DFT results

Task: estimate the HSE06 hybrid DFT result for YCoTe [F-43m].
Answer: theoretical smallest direct gap 1.57 eV

Q: What does r2SCAN+U give for MnVO<sub>4</sub> [Cc]?
A: The magnetic moment per atom is 0.7 μB per atom.

Q: What does DFT (PBE) give for TiMnFe2Sb2 [Pmm2]?
A: The maximum local magnetic moment is 2.56 μB, the saturation magnetization is 0.00 T, the abs((N_↑ − N_↓)/(N_↑ + N_↓)) at E<sub>F</sub> is 0.0 % and the energetic preference for ferromagnetism over the lowest-lying alternative ordering is -56 meV per magnetic atom.

Q: What does r2SCAN meta-GGA give for iron dioxide (FeO<sub>2</sub>) [P-31m]?
A: The magnetic moment per atom is 0.0 μB per atom.

Q: What does HSE06, of the electrons alone, at long wavelengths give for natroxalate (disodium oxalate)?
A: The RI is 1.479 and the birefringence Δn is 0.160.
Experiment gives it a refractive index of 1.415 (at 589 nm, least principal value).

Task: estimate the DFT (PBE) result for RbLaSe2 [R-3m].
Answer: ΔH<sub>f</sub> -1.8 eV per atom

Q: What does r2SCAN meta-GGA give for InGaCm<sub>2</sub>O<sub>6</sub> [P2<sub>1</sub>/c]?
A: The V/N is 13 Å³ per atom.

Q: What does r2SCAN meta-GGA give for NaAgZr<sub>2</sub>F<sub>11</sub> [P-1]?
A: The ΔH<sub>f</sub> is -3.4 eV per atom.

Q: What does r2SCAN meta-GGA give for ReMn<sub>3</sub>B<sub>4</sub> [Pm]?
A: The maximum local magnetic moment is 2.61 μB, the saturation magnetization is 1.26 T, the abs((N_↑ − N_↓)/(N_↑ + N_↓)) at E<sub>F</sub> is 10 % and the energetic preference for ferromagnetism over the lowest-lying alternative ordering is 73.6 meV per magnetic atom.

Task: estimate the PBE with spin-orbit coupling in second variation result for Tl<sub>2</sub>TcF<sub>6</sub> [P-3m1].
Answer: magnetocrystalline anisotropy constant K (PBE) 0.91 MJ/m³, PBE magnetic anisotropy energy (MAE) per magnetic atom 0.812 meV and m<sub>orb</sub> of the most magnetic atom (PBE) -0.065 μB

Task: estimate the DFT (PBE) result for TaCoB [Pnma].
Answer: magnetic moment per atom 0.0 μB per atom

Task: estimate the r2SCAN+U result for Ni<sub>7</sub>Ti<sub>2</sub>O<sub>11</sub> [C2/m].
Answer: V/N 10 Å³ per atom

Task: estimate the r2SCAN meta-GGA result for MnGaAl [P4/nmm].
Answer: maximum local magnetic moment 3.25 μB, saturation magnetization 0.00 T, abs((N_↑ − N_↓)/(N_↑ + N_↓)) at E<sub>F</sub> 0.0 % and energetic preference for ferromagnetism over the lowest-lying alternative ordering -18.9 meV per magnetic atom

Task: estimate the DFT (PBE) result for 15R-zinc(II) sulfide.
Answer: ΔH<sub>f</sub> -0.8 eV per atom
In experiments on ZnS (sphalerite, F-43m), the formation enthalpy is -202.9 kJ/mol (298 K).

Q: What does r2SCAN meta-GGA give for Ba<sub>3</sub>Cu<sub>2</sub>S<sub>2</sub>F<sub>4</sub> [I4/mmm]?
A: The r2SCAN electronic dielectric constant is 4.27.

Task: estimate the r2SCAN+rVV10 result for LaIBr [P6<sub>3</sub>mc].
Answer: ρ 5.17 g cm⁻³, formation energy ΔE<sub>cp</sub> relative to the most competing phases 17 meV atom⁻¹ and E<sub>coh</sub> 4.24 eV per atom

Q: What does r2SCAN meta-GGA give for BaGe<sub>2</sub>P<sub>2</sub> [P4<sub>2</sub>mc]?
A: The ρ is 4.57 g cm⁻³, the formation energy ΔE<sub>cp</sub> relative to the most competing phases is -21 meV atom⁻¹ and the E<sub>coh</sub> is 3.94 eV per atom.
When it is measured, the density is 4.6 g/cm³ (single crystal, measured density).

Q: What does HSE06 hybrid DFT give for Li<sub>2</sub>CuVS<sub>4</sub> [P-42m]?
A: The theoretical smallest direct gap is 2.33 eV.

Q: What does DFT (PBE) give for Cs<sub>2</sub>PbI<sub>2</sub>Cl<sub>2</sub> [I4/mmm]?
A: The magnetic moment per atom is 0.0 μB per atom.

Task: estimate the r2SCAN+rVV10 result for RbOH·2H<sub>2</sub>O [P4<sub>2</sub>mc].
Answer: ΔH<sub>f</sub> -1.2 eV per atom
Measurements on RbOH(H2O)2 (phase not stated) find a formation enthalpy of -251.73 kcal/mol (single crystal, 298 K).

Q: What does r2SCAN+rVV10 give for LaPtIn [P-62m]?
A: The G-modulus is 33 GPa and the Young's modulus (Y) is 89 GPa.

Q: What does r2SCAN+rVV10 give for Sr<sub>2</sub>MnI<sub>4</sub>F<sub>2</sub> [P-4m2]?
A: The V/N is 30 Å³ per atom.

Task: estimate the r2SCAN+D4 result for C3H4N2I [P-1].
Answer: ρ 2.37 g cm⁻³ and formation energy ΔE<sub>cp</sub> relative to the most competing phases 277 meV atom⁻¹

Q: What does r2SCAN meta-GGA give for Ti<sub>2</sub>CoB<sub>2</sub> [Cmmm]?
A: The magnetic moment per atom is 0.2 μB per atom.